| crystal | symmetry | case | experimental value | method | remark | result |
|---|---|---|---|---|---|---|
| lithium metathiogermanate (100) surface | #36 | - | - | DFT (r2SCAN) | - | γ_surf 0.3 J/m² |
| BaLaMnF7 | P-1 | - | - | r²SCAN+U | the magnetic order is undecided | maximum atomic magnetic moment μ_max 4.16 Bohr magnetons; saturation magnetization 0.37 T; energy by which FM order is favored over the best competing order 0.0 meV per magnetic atom |
| RuTiO4 | #13 | - | - | DFT (r2SCAN) | - | magnetic moment per atom 0.0 Bohr magnetons per atom |
| VTi2O6 | #14 | - | - | r²SCAN+U | - | cell volume per atom 10 Å³/atom |
| AlCoCu4Na2Cs4F24 | #1 | - | - | r²SCAN+U | - | heat of formation -2.5 eV atom⁻¹ |
| SnMgY2O6 | #14 | - | - | an optimally tuned hybrid (PBE-based) | - | tuned short-range Fock exchange fraction α 27.4 %; spread of the Wannier function used for tuning 1.10 Å² |
| AgPN2 | #122 | - | - | hybrid DFT (HSE06) | - | calculated energy gap 3.4 eV |
| orthorhombic barium disilicide | - | - | density = 3.54 g/cm³ (orthorhombic BaSi2 type) | LAK | - | theoretical density 3.53 g/cm³; energy relative to the most stable decomposition products -44 meV/atom |
| Ni2SiO4 | Pmma | - | Ni2SiO4 (Pnma): ordered moment = 2.03 μB (for Ni, 2 K, neutron powder diffraction) | r²SCAN+U | - | maximum atomic magnetic moment μ_max 1.68 Bohr magnetons; saturation magnetization 0.00 T; energy by which FM order is favored over the best competing order -31 meV per magnetic atom |
| RuBaF5 | #19 | - | - | DFT (r2SCAN) | - | theoretical density 5.54 g/cm³; energy relative to the most stable decomposition products 34 meV/atom; cohesive energy E_c 4.73 eV atom⁻¹ |
| Fe3Mg5H20 | #82 | - | - | DFT (r2SCAN) | - | shear modulus G 43 GPa; Young's modulus of elasticity 105 GPa |
| AgSr2F7 | #5 | - | - | DFT (r2SCAN) | - | magnetic moment per atom 0.0 Bohr magnetons per atom |
| Cr2Si | #139 | - | - | r²SCAN+rVV10 | - | maximum atomic magnetic moment μ_max 1.31 Bohr magnetons; saturation magnetization 0.00 T; spin polarization ratio at the Fermi energy (absolute value) 0.00 %; energy by which FM order is favored over the best competing order -17.7 meV per magnetic atom |
| Ga5C | #12 | - | - | DFT (r2SCAN) | - | cell volume per atom 18 Å³/atom |
| rocksalt strontium telluride (100) surface | - | - | - | r²SCAN+rVV10 | - | γ_surf 0.4 J/m² |
| RuCo3Y2 (10-11) surface | #166 | - | - | DFT (r2SCAN) | - | E_vac − E_F 2.8 eV |
| Cs8MoAs14O4 | C2 | (110) surface | - | r²SCAN+rVV10 | - | γ_surf 0.2 J/m² |
| La3ScAs4 | R-3m | - | - | r²SCAN+rVV10 | - | cell volume per atom 27 Å³/atom |
| TiTc | Pm-3m | (110) surface | - | DFT (r2SCAN) | - | E_vac − E_F 4.5 eV |
| Pd9Ni6Te2 | #107 | - | - | a learned potential, on a structure that the potential relaxed and DFT didn't | - | V_MLIP (MLIP-relaxed geometry, not DFT-relaxed) 15.05 Å³/atom; energy of formation ΔE_f from a machine-learned interatomic potential at the geometry optimized with that potential rather than DFT -0.102 eV atom⁻¹; ML-potential decomposition energy (negative if stable, structure relaxed by the potential and not by DFT) 68 meV/atom |
| B2O2S | #80 | - | - | DFT (r2SCAN) | - | magnetic moment per atom 0.0 Bohr magnetons per atom |
| AlCu3As2 | #156 | - | - | r²SCAN+rVV10 | - | heat of formation -0.1 eV atom⁻¹ |
| CuGe2Sb2 | #123 | - | - | r²SCAN+rVV10 | - | heat of formation 0.2 eV atom⁻¹ |
| InMn6Mo3Ti2 | #71 | - | - | DFT (r2SCAN) | - | theoretical density 7.57 g/cm³; energy relative to the most stable decomposition products 164 meV/atom; cohesive energy E_c 3.94 eV atom⁻¹; DOS(E_F) 0.75 per eV per atom |